Relaxed structures from a DFT study of O on Te's site in CdTe (F-43m)

They can include metastable forms and reference structures, such as a clean host or a free molecule. Learned potentials proposed many of the starting structures, and made any amorphous part.

A periodic cell (Cd27OTe26), relaxed in DD-RSH-CAM with forces of up to 0.15 eV/Å left:
54
Lattice="9.7754 0 -9.7754 0 9.7754 -9.7754 9.7754 9.7754 0" pbc="T T T"
Cd 16.3 16.308 -19.538
Cd 10.08 10.083 -19.247
Cd 12.728 12.732 -19.247
Te 14.574 14.571 -17.977
Te 18.01 18.007 -17.961
O 11.403 11.395 -17.922
Cd 12.729 10.082 -16.596
Cd 10.077 12.732 -16.595
Cd 9.771 6.549 -16.284
Cd 6.546 9.779 -16.284
Cd 16.257 13.048 -16.29
Cd 13.041 16.261 -16.289
Te 11.446 8.229 -14.751
Te 14.574 11.354 -14.755
Te 11.353 14.573 -14.755
Te 8.23 11.447 -14.749
Te 17.925 14.652 -14.668
Te 14.659 17.918 -14.67
Cd 9.769 9.778 -13.062
Cd 13.041 13.051 -13.072
Cd 9.776 3.276 -12.998
Cd 6.519 6.523 -13.035
Cd 13.024 6.532 -13.036
Cd 3.271 9.778 -13.004
Cd 16.298 9.797 -13.033
Cd 6.518 13.032 -13.033
Cd 9.793 16.309 -13.03
Te 8.15 8.143 -11.402
Te 14.661 8.152 -11.402
Te 11.405 11.403 -11.424
Te 8.152 14.661 -11.403
Te 14.661 14.654 -11.403
Te 11.457 4.799 -11.317
Te 4.804 11.45 -11.32
Te 18.013 11.359 -11.316
Te 11.368 18.006 -11.317
Cd 6.554 3.275 -9.778
Cd 3.268 6.548 -9.779
Cd 9.772 6.489 -9.78
Cd 6.491 9.778 -9.784
Cd 13.021 9.799 -9.761
Cd 9.788 13.029 -9.765
Te 8.235 4.798 -8.097
Te 11.406 8.127 -8.148
Te 4.801 8.231 -8.106
Te 8.132 11.401 -8.148
Te 14.68 11.405 -8.146
Te 11.406 14.673 -8.146
Cd 6.517 6.533 -6.531
Cd 9.795 9.798 -6.53
Cd 13.026 13.03 -6.525
Te 4.885 4.886 -4.893
Te 8.153 8.151 -4.894
Te 11.408 11.404 -4.87

A periodic cell (Cd27OTe26, charge -1, net moment 1 μB), relaxed in DD-RSH-CAM with forces of up to 0.17 eV/Å left:
54
Lattice="9.7754 0 -9.7754 0 9.7754 -9.7754 9.7754 9.7754 0" pbc="T T T"
Cd 16.287 16.305 -19.519
Cd 10.088 10.08 -19.236
Cd 12.688 12.662 -19.23
Te 14.565 14.57 -18.008
Te 17.989 17.994 -17.965
O 11.389 11.355 -17.936
Cd 12.691 10.081 -16.636
Cd 10.094 12.666 -16.634
Cd 9.762 6.559 -16.28
Cd 6.549 9.777 -16.277
Cd 16.223 13.052 -16.3
Cd 13.03 16.229 -16.298
Te 14.572 11.34 -14.757
Te 11.321 14.572 -14.761
Te 11.444 8.22 -14.74
Te 8.215 11.454 -14.738
Te 17.916 14.642 -14.674
Te 14.647 17.905 -14.681
Cd 9.76 9.777 -13.071
Cd 13.03 13.053 -13.105
Cd 9.775 3.286 -12.981
Cd 6.517 6.521 -13.037
Cd 12.999 6.533 -13.034
Cd 3.277 9.777 -13.001
Cd 16.29 9.819 -13.04
Cd 6.516 13.01 -13.034
Cd 9.809 16.308 -13.039
Te 8.154 8.134 -11.397
Te 14.662 8.152 -11.41
Te 11.401 11.408 -11.426
Te 14.655 14.643 -11.412
Te 8.14 14.674 -11.413
Te 11.474 4.803 -11.321
Te 17.996 11.356 -11.331
Te 4.813 11.455 -11.334
Te 11.364 17.995 -11.337
Cd 6.57 3.285 -9.777
Cd 9.776 6.465 -9.775
Cd 3.274 6.561 -9.79
Cd 6.482 9.778 -9.791
Cd 13.028 9.798 -9.771
Cd 9.777 13.048 -9.777
Te 8.129 11.409 -8.152
Te 8.231 4.803 -8.077
Te 11.404 8.132 -8.149
Te 4.812 8.222 -8.106
Te 14.678 11.411 -8.145
Te 11.406 14.681 -8.148
Cd 6.518 6.535 -6.553
Cd 3.261 3.274 -6.515
Cd 9.787 9.8 -6.526
Te 4.893 4.901 -4.884
Te 8.146 8.153 -4.892
Te 11.409 11.411 -4.871

A periodic cell (Cd27OTe26, charge -2), relaxed in DD-RSH-CAM:
54
Lattice="9.7754 0 -9.7754 0 9.7754 -9.7754 9.7754 9.7754 0" pbc="T T T"
Cd 16.296 16.298 -19.498
Cd 10.13 10.076 -19.217
Cd 12.675 12.601 -19.202
O 11.418 11.3 -17.961
Te 14.574 14.57 -18.018
Te 17.988 17.988 -17.965
Cd 12.684 10.081 -16.669
Cd 10.158 12.577 -16.691
Cd 9.767 6.57 -16.277
Cd 6.568 9.776 -16.271
Cd 16.221 13.056 -16.304
Cd 13.037 16.21 -16.301
Te 14.592 11.339 -14.753
Te 11.321 14.565 -14.774
Te 11.451 8.217 -14.733
Te 8.228 11.454 -14.743
Te 17.927 14.636 -14.675
Te 14.657 17.895 -14.687
Cd 9.761 9.774 -13.084
Cd 13.037 13.057 -13.127
Cd 9.787 3.286 -12.965
Cd 6.526 6.515 -13.041
Cd 12.977 6.524 -13.037
Cd 3.294 9.772 -12.999
Cd 16.299 9.834 -13.042
Cd 6.527 12.972 -13.043
Cd 9.844 16.293 -13.049
Te 8.167 8.122 -11.402
Te 14.671 8.143 -11.415
Te 11.409 11.407 -11.433
Te 14.67 14.631 -11.418
Te 8.142 14.673 -11.424
Te 11.379 17.981 -11.356
Te 11.493 4.8 -11.315
Te 18.002 11.348 -11.339
Te 4.83 11.449 -11.341
Cd 6.602 3.287 -9.775
Cd 9.783 6.442 -9.776
Cd 3.293 6.565 -9.803
Cd 6.489 9.771 -9.804
Cd 13.041 9.79 -9.781
Cd 9.779 13.053 -9.79
Te 11.413 8.127 -8.153
Te 8.137 11.407 -8.157
Te 11.413 14.682 -8.155
Te 8.255 4.793 -8.066
Te 4.838 8.212 -8.117
Te 14.689 11.407 -8.15
Cd 6.531 6.518 -6.588
Cd 3.275 3.279 -6.514
Cd 9.785 9.788 -6.522
Te 4.907 4.9 -4.882
Te 8.15 8.142 -4.893
Te 11.416 11.406 -4.874

A periodic cell (Cd27OTe26, charge +1, net moment 1 μB), relaxed in DD-RSH-CAM with forces of up to 0.33 eV/Å left:
54
Lattice="9.7754 0 -9.7754 0 9.7754 -9.7754 9.7754 9.7754 0" pbc="T T T"
Te 17.886 17.874 -17.893
Te 13.687 13.662 -17.55
O 12.075 12.055 -17.214
Cd 12.949 10.267 -16.342
Cd 10.294 12.935 -16.342
Cd 16.156 12.928 -16.3
Cd 12.939 16.142 -16.308
Te 11.403 8.332 -14.845
Te 8.336 11.415 -14.848
Te 17.801 14.661 -14.795
Te 14.652 17.816 -14.797
Te 14.691 11.404 -14.43
Te 11.417 14.692 -14.43
Cd 16.268 16.296 -13.053
Cd 9.755 9.773 -13.038
Cd 16.292 9.709 -12.921
Cd 9.728 16.311 -12.914
Cd 13.09 13.089 -12.849
Te 11.282 4.97 -11.671
Te 4.992 11.316 -11.671
Te 8.129 8.127 -11.425
Te 14.548 8.074 -11.381
Te 11.381 11.378 -11.378
Te 17.922 11.485 -11.402
Te 8.091 14.562 -11.378
Te 11.492 17.937 -11.38
Te 14.737 14.73 -11.271
Cd 9.751 6.497 -9.788
Cd 6.495 9.774 -9.8
Cd 12.993 9.792 -9.721
Cd 9.792 13.004 -9.722
Cd 6.614 3.361 -9.644
Cd 3.352 6.606 -9.644
Te 8.099 11.393 -8.151
Te 14.696 11.404 -8.179
Te 11.415 14.682 -8.168
Te 11.401 8.082 -8.149
Te 8.357 4.819 -8.01
Te 4.843 8.341 -8.03
Cd 6.582 6.58 -6.579
Cd 9.733 9.728 -6.563
Cd 13.057 13.045 -6.572
Cd 6.5 0.05 -6.492
Cd 0.047 6.495 -6.491
Te 4.914 4.92 -4.981
Te 11.388 11.383 -4.999
Te 8.155 8.146 -4.822
Cd 6.629 3.251 -3.5
Cd 3.218 6.621 -3.49
Cd 9.696 13.008 -3.463
Cd 13.014 9.722 -3.443
Cd 3.41 3.423 -0.649
Cd 9.494 9.508 -0.295
Cd 6.611 6.618 -0.163

A periodic cell (Cd27OTe26), relaxed in HSE06:
54
Lattice="9.7754 0 -9.7754 0 9.7754 -9.7754 9.7754 9.7754 0" pbc="T T T"
Cd 10.067 10.072 -19.26
Cd 12.74 12.746 -19.256
Te 14.584 14.579 -17.966
O 11.403 11.394 -17.922
Te 18.002 17.998 -17.947
Cd 12.742 10.074 -16.582
Cd 10.068 12.744 -16.583
Cd 9.768 6.544 -16.281
Cd 6.542 9.777 -16.282
Cd 16.258 13.051 -16.288
Cd 13.045 16.262 -16.288
Te 11.43 8.223 -14.742
Te 8.223 11.434 -14.741
Te 14.585 11.37 -14.746
Te 11.366 14.582 -14.745
Te 17.921 14.65 -14.668
Te 14.659 17.914 -14.669
Cd 9.769 9.778 -13.056
Cd 13.044 13.054 -13.071
Cd 9.774 3.279 -13.001
Cd 6.517 6.52 -13.037
Cd 13.029 6.532 -13.036
Cd 3.275 9.777 -13.007
Cd 16.298 9.79 -13.034
Cd 6.518 13.034 -13.032
Cd 9.791 16.31 -13.028
Te 8.146 8.14 -11.406
Te 14.656 8.158 -11.394
Te 11.408 11.405 -11.426
Te 8.159 14.655 -11.397
Te 14.661 14.654 -11.406
Te 11.444 4.808 -11.323
Te 4.81 11.436 -11.324
Te 18.002 11.373 -11.326
Te 11.383 17.998 -11.323
Cd 6.551 3.277 -9.781
Cd 3.271 6.543 -9.781
Cd 9.771 6.496 -9.782
Cd 16.3 6.532 -9.767
Cd 6.497 9.778 -9.786
Cd 13.015 9.803 -9.757
Cd 9.791 13.022 -9.762
Te 8.229 4.806 -8.109
Te 11.408 8.124 -8.147
Te 4.807 8.227 -8.122
Te 8.129 11.403 -8.146
Te 14.681 11.402 -8.149
Te 11.403 14.672 -8.148
Cd 6.516 6.534 -6.529
Cd 9.8 9.803 -6.538
Cd 13.023 13.025 -6.528
Te 4.881 4.88 -4.899
Te 8.16 8.156 -4.899
Te 11.405 11.401 -4.869

A periodic cell (Cd27OTe26, charge -1, atomic moments summing to 0.5 μB), relaxed in HSE06:
54
Lattice="9.7754 0 -9.7754 0 9.7754 -9.7754 9.7754 9.7754 0" pbc="T T T"
Cd 16.288 16.306 -19.517
Cd 10.075 10.068 -19.249
Cd 12.7 12.672 -19.245
Te 14.564 14.571 -17.998
Te 17.987 17.994 -17.953
O 11.388 11.357 -17.936
Cd 12.699 10.068 -16.627
Cd 10.077 12.676 -16.62
Cd 9.758 6.555 -16.277
Cd 6.544 9.774 -16.275
Cd 16.224 13.054 -16.297
Cd 13.033 16.23 -16.295
Te 14.574 11.352 -14.755
Te 11.332 14.575 -14.759
Te 11.429 8.22 -14.736
Te 8.213 11.439 -14.734
Te 17.912 14.642 -14.674
Te 14.648 17.901 -14.68
Cd 9.759 9.776 -13.064
Cd 13.033 13.055 -13.103
Cd 9.771 3.289 -12.985
Cd 6.517 6.52 -13.038
Cd 12.999 6.535 -13.033
Cd 3.28 9.773 -13.006
Cd 16.29 9.822 -13.04
Cd 6.518 13.011 -13.033
Cd 9.811 16.31 -13.038
Te 8.153 8.131 -11.399
Te 14.659 8.158 -11.403
Te 11.402 11.41 -11.428
Te 14.656 14.643 -11.416
Te 8.146 14.671 -11.408
Te 11.462 4.806 -11.32
Te 4.817 11.44 -11.335
Te 17.996 11.366 -11.331
Te 11.376 17.994 -11.338
Cd 6.566 3.288 -9.781
Cd 9.775 6.47 -9.776
Cd 3.277 6.556 -9.793
Cd 6.49 9.778 -9.791
Cd 13.022 9.803 -9.767
Cd 9.779 13.041 -9.775
Te 11.404 14.679 -8.15
Te 8.231 4.805 -8.089
Te 11.407 8.128 -8.149
Te 4.816 8.223 -8.121
Te 8.127 11.411 -8.15
Te 14.681 11.409 -8.148
Cd 6.519 6.537 -6.552
Cd 3.259 3.269 -6.517
Cd 9.792 9.805 -6.532
Te 4.891 4.897 -4.887
Te 8.153 8.16 -4.896
Te 11.407 11.409 -4.869

A periodic cell (Cd27OTe26, charge -2), relaxed in HSE06:
54
Lattice="9.7754 0 -9.7754 0 9.7754 -9.7754 9.7754 9.7754 0" pbc="T T T"
Cd 16.298 16.301 -19.505
Cd 10.111 10.057 -19.238
Cd 12.706 12.628 -19.234
O 11.422 11.313 -17.962
Te 14.583 14.577 -18.012
Te 17.982 17.981 -17.961
Cd 12.704 10.057 -16.652
Cd 10.132 12.599 -16.664
Cd 9.767 6.567 -16.279
Cd 6.563 9.777 -16.274
Cd 16.223 13.054 -16.302
Cd 13.037 16.214 -16.299
Te 11.325 14.573 -14.764
Te 11.448 8.207 -14.728
Te 14.595 11.337 -14.749
Te 8.217 11.448 -14.734
Te 17.93 14.633 -14.676
Te 14.656 17.896 -14.686
Cd 9.761 9.774 -13.081
Cd 13.038 13.055 -13.125
Cd 9.788 3.285 -12.967
Cd 12.985 6.525 -13.037
Cd 3.291 9.771 -13.002
Cd 16.298 9.83 -13.042
Cd 6.527 12.982 -13.042
Cd 9.835 16.294 -13.048
Cd 16.3 16.287 -13.044
Te 8.168 8.12 -11.403
Te 14.672 8.145 -11.415
Te 4.839 11.442 -11.352
Te 11.409 11.405 -11.43
Te 14.671 14.628 -11.417
Te 8.144 14.673 -11.42
Te 11.382 17.972 -11.362
Te 11.489 4.807 -11.324
Te 17.995 11.351 -11.347
Cd 6.602 3.286 -9.773
Cd 9.783 6.446 -9.775
Cd 3.293 6.56 -9.804
Cd 6.493 9.769 -9.804
Cd 13.042 9.789 -9.781
Cd 9.78 13.054 -9.79
Te 11.412 8.131 -8.154
Te 8.139 11.407 -8.158
Te 11.414 14.679 -8.153
Te 8.248 4.8 -8.067
Te 4.844 8.201 -8.12
Te 14.685 11.408 -8.149
Cd 6.53 6.519 -6.578
Cd 3.275 3.281 -6.511
Cd 9.783 9.788 -6.522
Te 4.905 4.901 -4.882
Te 8.149 8.143 -4.892
Te 11.415 11.406 -4.877

A periodic cell (Cd27OTe26, charge +2), relaxed in HSE06 with forces of up to 0.21 eV/Å left:
54
Lattice="9.7754 0 -9.7754 0 9.7754 -9.7754 9.7754 9.7754 0" pbc="T T T"
Te 17.957 17.94 -17.924
Te 13.541 13.524 -17.531
O 12.206 12.193 -16.942
Cd 13.033 10.158 -16.205
Cd 16.147 12.83 -16.226
Cd 10.173 13.019 -16.208
Cd 12.821 16.146 -16.218
Te 11.364 8.307 -14.82
Te 8.302 11.381 -14.818
Te 17.772 14.669 -14.834
Te 14.658 17.79 -14.832
Te 14.671 11.422 -14.341
Te 11.431 14.655 -14.337
Cd 16.271 16.3 -13.063
Cd 9.767 9.789 -13.004
Cd 9.707 16.33 -12.923
Cd 13.097 13.089 -12.705
Te 11.267 4.987 -11.716
Te 4.997 11.299 -11.703
Te 8.126 8.128 -11.435
Te 14.55 8.091 -11.421
Te 17.929 11.499 -11.443
Te 8.102 14.552 -11.406
Te 11.505 17.931 -11.425
Te 11.372 11.364 -11.317
Te 14.766 14.762 -11.235
Cd 9.75 6.5 -9.814
Cd 6.497 9.776 -9.819
Cd 6.624 3.33 -9.656
Cd 13.021 9.772 -9.706
Cd 9.777 13.021 -9.701
Cd 3.325 6.621 -9.649
Te 11.403 8.059 -8.163
Te 8.075 11.393 -8.155
Te 14.696 11.408 -8.186
Te 11.421 14.681 -8.175
Te 8.361 4.818 -8.036
Te 4.842 8.35 -8.049
Cd 6.578 6.575 -6.595
Cd 9.735 9.727 -6.587
Cd 13.045 13.032 -6.585
Cd 6.492 0.039 -6.531
Cd 9.814 16.259 -6.529
Te 4.909 4.915 -5.02
Te 11.382 11.374 -5.022
Te 8.159 8.138 -4.856
Cd 6.608 3.27 -3.523
Cd 3.24 6.612 -3.523
Cd 13.022 9.709 -3.493
Cd 9.686 13.02 -3.519
Cd 6.559 9.691 -3.163
Cd 3.358 3.377 -0.763
Cd 9.531 9.539 -0.365
Cd 6.807 6.814 -0.343

A periodic cell (Cd27OTe26, charge +1, atomic moments summing to 0.6 μB), relaxed in HSE06 with forces of up to 0.20 eV/Å left:
54
Lattice="9.7754 0 -9.7754 0 9.7754 -9.7754 9.7754 9.7754 0" pbc="T T T"
Te 17.888 17.875 -17.894
Te 13.701 13.677 -17.555
O 12.087 12.067 -17.21
Cd 12.943 10.258 -16.333
Cd 10.284 12.93 -16.335
Cd 16.164 12.919 -16.288
Cd 12.927 16.151 -16.296
Te 11.401 8.318 -14.833
Te 8.322 11.414 -14.835
Te 17.805 14.66 -14.789
Te 14.651 17.817 -14.79
Te 14.687 11.403 -14.428
Te 11.414 14.687 -14.427
Cd 16.267 16.295 -13.051
Cd 9.756 9.775 -13.037
Cd 16.293 9.711 -12.925
Cd 9.729 16.314 -12.918
Cd 13.088 13.087 -12.849
Te 11.285 4.967 -11.669
Te 4.988 11.317 -11.667
Te 8.13 8.126 -11.429
Te 14.551 8.082 -11.387
Te 11.381 11.38 -11.375
Te 17.918 11.481 -11.406
Te 8.099 14.564 -11.384
Te 11.488 17.932 -11.383
Te 14.735 14.727 -11.274
Cd 9.749 6.499 -9.79
Cd 6.497 9.772 -9.802
Cd 12.994 9.794 -9.722
Cd 9.793 13.005 -9.722
Cd 6.612 3.36 -9.647
Cd 3.353 6.605 -9.647
Te 11.4 8.083 -8.152
Te 8.1 11.39 -8.152
Te 14.693 11.406 -8.178
Te 11.417 14.682 -8.169
Te 8.351 4.824 -8.016
Te 4.846 8.336 -8.037
Cd 6.582 6.582 -6.575
Cd 9.734 9.729 -6.56
Cd 13.056 13.046 -6.572
Cd 6.497 0.051 -6.493
Cd 0.047 6.493 -6.494
Te 4.914 4.917 -4.984
Te 11.389 11.383 -4.999
Te 8.155 8.148 -4.822
Cd 6.623 3.254 -3.494
Cd 3.223 6.615 -3.486
Cd 9.699 13.004 -3.46
Cd 13.011 9.724 -3.439
Cd 3.409 3.421 -0.654
Cd 9.482 9.497 -0.309
Cd 6.637 6.643 -0.192
